Calculated properties

| compound | space group | measured | functional | volume per atom [Å^3/atom] |
|---|---|---|---|---|
| MgCo6Ge6 | P6/mmm | volume 13.27 Å³/atom (diffraction) | DFT-PBE | 13 |
| Al4Se3S | P3m1 | - | PBE+D3 | 25 |